PbTi2SiO6 (P4mm, tetragonal), constrained to the PbTi2GeO6 lattice
functional: LAK
theoretical smallest direct gap: 1.140 eV

ZrNBr, sheet, -2% biaxial strain in its plane
functional: hybrid DFT (HSE06)
theoretical smallest direct gap: 3.331 eV

MgAl2S2Se2 (R-3m), -2.4% biaxial strain in the (0001) plane, other dimensions held
functional: PBE+D3(BJ)
theoretical smallest direct gap: 2.563 eV

Al3P2As (P3m1), +0.5% uniaxial strain along [0001]
functional: DFT (PBEsol)
theoretical smallest direct gap: 1.796 eV

CdHgSSe (P3m1, trigonal)
functional: PBE0
theoretical smallest direct gap: 1.135 eV

SiSnO4 (Cmmm)
functional: HSE03
theoretical smallest direct gap: 3.738 eV

HgZnF4 (Cmmm)
functional: HSE06@PBE
theoretical smallest direct gap: 3.531 eV

Sc2AlN3 (P-3m1), +2% uniaxial strain along [1-100]
functional: DFT (PBEsol)
theoretical smallest direct gap: 1.736 eV

AlGa2P3O12 (C2), +3% uniaxial strain along [010], other dimensions held
functional: DFT (PBE)
theoretical smallest direct gap: 4.661 eV

ScAlO3 (scandium aluminate) (I4/mcm, tetragonal), 8 GPa
functional: DFT (PBEsol)
theoretical smallest direct gap: 2.696 eV

cubic barium titanium oxide (Pm-3m, cubic), uniaxial [110] strain of +1%
functional: rev-vdW-DF2
theoretical smallest direct gap: 1.822 eV
expt.: unstrained BaTiO3 (Pm-3m): band gap = 3.41 eV (thermal gap from high-temperature equilibrium conductivity (above 600 C), conductivity minimum vs PO2)

ZrSiC2 (P3m1, trigonal)
functional: DFT (PBE)
theoretical smallest direct gap: 0.822 eV

CdZnSSe (P3m1, trigonal), -3.6% uniaxial deformation along [0001], cell otherwise fixed
functional: HSE06@PBE
theoretical smallest direct gap: 2.513 eV
expt.: Cd0.5Zn0.5S0.5Se0.5 (wurtzite, P63mc): band gap = 2.43 eV (film, 300 K, optical transmission)

CdGeBr6, sheet
functional: hybrid DFT (HSE06)
theoretical smallest direct gap: 2.723 eV

demicheleite-(Br) (BiSBr) (Pnma), -2% biaxial strain in the (010) plane
functional: r2SCAN+D4
theoretical smallest direct gap: 2.306 eV
expt.: BiSBr (Pnma): smallest direct gap = 1.97 eV (nanostructure, diffuse reflectance)

HfSnO4 (P4/mmm, tetragonal), 4 GPa
functional: GW (G0W0 from LDA)
theoretical smallest direct gap: 2.375 eV

ScCdInC2 (P-4m2, tetragonal), constrained to the ScZnInC2 lattice
functional: optB88-vdW
remark: doubtful: the gap is so narrow that the bands may be crossed or inverted
theoretical smallest direct gap: 0.195 eV

KYOS (Pmm2, orthorhombic)
functional: GW (G0W0 from PBE)
theoretical smallest direct gap: 3.232 eV

K3LiGe4 (Pnma)
functional: hybrid DFT (HSE06)
theoretical smallest direct gap: 1.785 eV

MgGeSi2O6 (R3, rhombohedral)
functional: B3LYP
theoretical smallest direct gap: 5.252 eV

ordered Sn0.5Ge0.5O (P4/nmm, tetragonal), uniaxial [110] strain of +2%
functional: rev-vdW-DF2
theoretical smallest direct gap: 1.919 eV

LiIO3 (lithium iodate) (P63, hexagonal), +2% (0001) biaxial strain
functional: GW (G0W0 from PBE)
theoretical smallest direct gap: 5.807 eV

MgZnSi2N4 (Pc, monoclinic), +1.8% shear, axes [010] and [001]
functional: HSE06@PBE
theoretical smallest direct gap: 5.271 eV

HgTe (mercuric telluride) (P3221, trigonal)
functional: GW (G0W0 from PBE)
remark: doubtful: the result may have an error that comes from the set-up or the analysis
theoretical smallest direct gap: 1.217 eV
expt.: HgTe (zincblende, F-43m): band gap = 0.0 eV (298 K, zero-gap, direct)